compound & symmetry & functional & Reuss bulk modulus KR at 300 K (r2SCAN) [GPa] & expt. \\
\hline
Bi2LuO4I & P4/mmm & r²SCAN, Reuss's bound at 300 K & 63.5 & - \\
KBe2BO3F2 & R32 & r²SCAN+rVV10, Reuss's bound at 300 K & 25.7 & bulk modulus = 32 GPa (synchrotron powder XRD to 9.7 GPa) \\
HfO2 & Pca21 & r²SCAN, Reuss's bound at 300 K & 212 & HfO2 (PbCl2 type, Pnma): bulk modulus = 340 GPa \\
wolframite InTaO4 & P2/c & r²SCAN, Reuss's bound at 300 K & 185.4 & bulk modulus = 179 GPa (powder, X-ray diffraction under pressure) \\
Au2LaCaGe2 & P-3m1 & r²SCAN, Reuss's bound at 300 K & 62 & - \\
YSeF & P42/mmc & r²SCAN, Reuss's bound at 300 K & 70 & - \\
Hf2Pa2ThP5 & R-3m & r²SCAN, Reuss's bound at 300 K & 131.6 & - \\
Lu2Si2O7 & C2/m & r²SCAN, Reuss's bound at 300 K & 155 & - \\
TiNa2TeO6 & R3 & r²SCAN, Reuss's bound at 300 K & 72.1 & - \\
Cs2GeF6 & Fm-3m & r²SCAN+rVV10, Reuss's bound at 300 K & 17 & - \\
AlRuReO6 & P42nm & r²SCAN, Reuss's bound at 300 K & 256 & - \\
α-PbF2 & Pnma & r²SCAN, Reuss's bound at 300 K & 45 & bulk modulus = 66 GPa (PbCl2 type) \\